r2SCAN run on C3Cr2Y2 (space group #12) finished: net magnetic moment = 0.00 μB/atom
r2SCAN+rVV10 run on AgBiCl4 (space group #88) finished: net magnetic moment = 0.00 μB/atom
the Bethe-Salpeter equation (on r2SCAN's bands) run on C3F6K2O4 (space group #8) finished: binding energy of the lowest singlet exciton by the Bethe-Salpeter equation = 3.604 eV, height of the first bright exciton above the lowest singlet = 1699 meV, separation of the lowest singlet from the first that isn't dark = 1699 meV, total oscillator strength of the first bright exciton = 0.23 per nm³, best-polarised oscillator strength of the first bright exciton = 0.7 per nm³, height of the lowest singlet exciton above the lowest triplet = 1120.2 meV
PBE run on Cr3Mn3BP2 (space group P-62m) finished: density = 6.53 g/cm³, energy above competing phases = 96 meV/atom, cohesive energy = 4.52 eV/atom, states at Fermi level = 0.67 per eV per atom
r2SCAN run on rhombohedral IKO3 finished: net magnetic moment = 0.00 μB/atom
HSE06 run on GaLi4O4Rb (space group #20) finished: calculated band gap = 5.46 eV
r2SCAN+rVV10 run on WTe2 (space group Pa-3), no spin finished: volume = 24.4 Å³/atom
r2SCAN+rVV10 run on Ca4Sb4Sr (space group #64) finished: volume = 31.5 Å³/atom
GW (G0W0@r2SCAN) run on MgTa2S4 (space group Pmma), start: r²SCAN finished: calculated band gap = 0.69 eV
r2SCAN run on MnGe (space group P213) finished: net magnetic moment = 0.00 μB/atom; vs measured: saturation moment per atom 1 μB (cubic B20 (FeSi type), ceramic, high-field magnetisation)
PBE against the same mixture run on Ba3CeNiO6 (space group #167), compare: mixture finished: energy in PBE above the mixture of its competing phases = 71 meV per atom
r2SCAN+rVV10 run on K2Na2O5Te (space group #5) finished: density = 3.51 g/cm³, energy above competing phases = 39 meV/atom, cohesive energy = 3.75 eV/atom